Simulation summary

| formula | space group | case | measured | method | remark | result |
|---|---|---|---|---|---|---|
| cubic Li2S | - | - | volume = 15.62 Å³/atom (diffraction) | AM05 | - | volume 15.4 Å³/atom |
| half-Heusler ScAuSn | F-43m | - | - | DFT (PBEsol) | doubtful: the gap is so narrow that the bands may be crossed or inverted | calculated smallest direct gap 1.355 eV |
| rhombohedral GePbCSn | R3m | - | - | DFT (r2SCAN) | - | calculated band gap 0.00 eV |
| monoclinic CoPdNi2Ge4 | Pm | - | - | DFT (PBEsol) | - | volume 13.7 Å³/atom |
| tetragonal AgIn2 | I4/mmm | Fmmm input geometry | AgIn2 (I4/mcm): volume = 22.17 Å³/atom (diffraction) | rev-vdW-DF2 | - | volume 23.2 Å³/atom |
| monoclinic BaSrTi2O6 | Cm | +3% shear deformation between [100] and [010] | - | DFT (PBEsol) | - | energy relative to the unstrained cell 1.304 meV/atom; shear stress 1.357 GPa |
| orthorhombic InAu2Sb3 | Imm2 | - | - | PET-MAD-S 1.6 (machine-learned potential) | - | volume 28.1 Å³/atom |
| monoclinic ZnCd2Hg3S3Te3 | Cm | - | - | DFT (r2SCAN) | - | lattice constant a 7.569 Å; lattice constant b 13.13 Å; lattice constant c 7.511 Å; density 6.474 g/cm³; mean distance to the nearest neighbour 2.541 Å; β of the conventional cell 109.6 ° |